Calculations on FeAgO4 in I-4 (+0.8% biaxial strain in the (100) plane) with DFT-LDA yield a net magnetic moment μ of 0.15 μB/atom. Calculations on Mn5SeTe4 in I-4m2 (ferromagnetic) with mBEEF yield a net magnetic moment μ of 2.50 μB/atom. With GGA-PBEsol, we obtain for Ni2AgIO6 in R3 (+1% equibiaxial strain in (0001)) (remark: not the ground state) a net magnetic moment μ of 0.40 μB/atom. With v2-sregTM, we obtain for PdPtMn6 in Fm-3m a net magnetic moment μ of 0.64 μB/atom. Calculations on SnNi9Fe2 in P4/mmm with HISS yield a net magnetic moment μ of 1.17 μB/atom. With v2-sregTM, we obtain for Cs2IrCl2Br4 in I4/mmm a net magnetic moment μ of 0.11 μB/atom. Calculations on SnRh2Cr in I4/mmm with MS0 yield a net magnetic moment μ of 0.00 μB/atom. With r²SCAN, we obtain for CoNiInSb in Pmma (+1.5% biaxial strain in the (100) plane) a net magnetic moment μ of 0.27 μB/atom. With GGA-PBEsol, we obtain for SnCoF6 in I4/m (ferromagnetic) a net magnetic moment μ of 0.38 μB/atom. With r²SCAN, we obtain for MgCdCoAs2O8 in P1 (+1.6% biaxial strain in the (001) plane, other dimensions held) a net magnetic moment μ of 0.23 μB/atom. Calculations on CrPt3 in I4/mmm (spins parallel) with AM05 yield a net magnetic moment μ of 0.48 μB/atom. In the lab, CrPt3 (Pm-3m) shows a net moment of 0.63 μB/atom (from the magnetisation, on an annealed alloy). With r²SCAN, we obtain for Cu2CoMnTe4 in P-42m a net magnetic moment μ of 0.00 μB/atom.